Benchmark for C2H3Cl3GaN (Pnma)

### Volume
| source | value | notes |
|---|---|---|
| expt. | 18.70 Å³/atom | 173 K, diffraction |
| r²SCAN+rVV10 | 17.92 Å³/atom | calculated |